## InGaSe2 [I4/mcm]
PBE+D3(BJ) results
calculated band gap: 0.00 eV

## Pt2ThGe2 [P4/nmm]
r2SCAN+D3(BJ) results
calculated band gap: 0.00 eV

## Al2O3 [Pna21]
HSE06@PBE results
calculated band gap: 6.71 eV
experimental value: Al2O3 (phase not stated): band gap 9.0 eV

## CrLaAsS [P4/nmm]
HSE03 results
calculated band gap: 0.00 eV

## NbHfSi2C4 [P3m1]
optB88-vdW results
calculated band gap: 0.00 eV

## AlSrLi3Te4 [P-43m], +2% biaxial strain in the (001) plane, other dimensions held
HSEsol results
calculated band gap: 1.94 eV

## Al3GaN4 [Pm-3m], at 8 GPa
GW (G0W0@PBE) results
calculated band gap: 3.62 eV
experimental value: Al0.75Ga0.25N (alloy, wurtzite, P63mc): band gap 5.25 eV (film, 300 K, deep-UV photoluminescence)

## Hf2InKO6 [P4/mmm], at 7.5 GPa
GLLB-SC results
calculated band gap: 1.75 eV

## InGaPAs [Cm]
PBE results
calculated band gap: 0.19 eV

## AuBr [P4_2/ncm], -4.5% uniaxial strain along [100], other dimensions held
PBE0@PBE results
calculated band gap: 3.01 eV

## Bi2Mg3 [P-3m1], on the lattice of Mg3Sb2
HSE06 results
calculated band gap: 0.24 eV
experimental value: Bi2Mg3 (amorphous): optical gap 0.26 eV (film, 85 K, as deposited, unannealed, optical absorption)

## Mo6CaS8 [R-3], -1.6% uniaxial strain along [0001]
PBEsol results
calculated band gap: 0.00 eV
experimental value: unstrained Mo6CaS8 (Chevrel phase, R-3): band gap 0 eV (a metal, no gap)

## alpha-quartz SiO2 [P3_221], -1% biaxial strain in the (0001) plane
PBE results
calculated band gap: 5.90 eV
experimental value: unstrained SiO2 (P3121): band gap 8.6 eV (XPS valence edge plus core-level electron energy loss onset)

## RuTiO4 [P2_1/c], +3% biaxial strain in the (010) plane
r²SCAN results
calculated band gap: 0.00 eV

## Pt2CoFe2 [I4mm]
WC results
calculated band gap: 0.00 eV

## Al3Pd4Ge [R3]
WC results
calculated band gap: 0.00 eV

## Zr2ScKO6 [Pmm2]
optB86b-vdW results
calculated band gap: 2.97 eV

## ordered WSe1.5Te0.5 [P3m1]
PBE results
calculated band gap: 0.74 eV

## ordered Sn1.5Ge1.5N4 [R3], +1.6% biaxial strain in the (0001) plane
HSE06@PBE results
calculated band gap: 0.99 eV

## ordered GeSTe0.5Se0.5, two-dimensional structure
revPBE results
calculated band gap: 0.00 eV

## PbCdSSe [Cm]
HSE06@PBE results
calculated band gap: 1.87 eV

## ScTlF4 [P4/mmm]
GW (G0W0@LDA) results
calculated band gap: 7.28 eV

## TiSn2HfO8 [P-1]
HSE06 results
calculated band gap: 3.76 eV

## RuHgAs2 [R3m], on the lattice of PbRuAs2
PBEsol results
calculated band gap: 0.00 eV